{"compound": "Na2Ti2As2O", "space_group": "No. 139", "method": "vdW-DF2", "remark": "in its own antiferromagnetic order", "total magnetic moment per atom [μB/atom]": 0.0}
{"compound": "lithium metasilicate (Li2SiO3)", "space_group": "No. 36", "system": "r²SCAN-relaxed geometry", "method": "QSGW with the vertex", "calculated minimum direct energy gap [eV]": 10.08}
{"compound": "Tl2Hg3S4", "space_group": "No. 15", "method": "vdW-DF2", "remark": "it relaxed far from the starting structure", "atomic volume [A^3/atom]": 32, "experiment": "volume 25.07 Å³/atom (293 K, diffraction)"}
{"compound": "α-InCl", "space_group": "P213", "method": "vdW-DF-cx", "atomic volume [A^3/atom]": 28, "experiment": "volume 29.56 Å³/atom (diffraction)"}
{"compound": "Bi2Mo3O12", "space_group": "P21/c", "method": "LDA", "calculated electronic band gap [eV]": 2.2, "experiment": "band gap 2.88 eV"}
{"compound": "Heusler Rh2CuSn", "method": "revPBE", "lattice parameter a [Å]": 6.249, "experiment": "a = 6.146 Å (Heusler)"}
{"compound": "uranium trisilicide (USi3)", "space_group": "No. 221", "method": "optB88-vdW", "lattice parameter a [Å]": 4.059, "experiment": "a = 4.035 Å (X-ray diffraction)"}
{"compound": "chalcopyrite manganese germanium diarsenide", "method": "optB86b-vdW", "lattice parameter a [Å]": 5.780, "length of lattice vector c [Å]": 11.029}
{"compound": "magnesium ferrite (MgFe2O4)", "space_group": "No. 74", "method": "BEEF-vdW", "remark": "without LO-TO splitting", "ω_max(Γ) [1/cm]": 606}
{"compound": "titanium oxybromide (TiOBr)", "space_group": "No. 59", "method": "rev-vdW-DF2", "total magnetic moment per atom [μB/atom]": 0.0}
{"compound": "nickel orthoborate (Ni3(BO3)2)", "space_group": "No. 58", "method": "HSEsol", "calculated electronic band gap [eV]": 4.7}
{"compound": "double perovskite Ba2MgWO6", "space_group": "Fm-3m", "method": "HSE06+D3", "high-frequency dielectric constant": 4.08}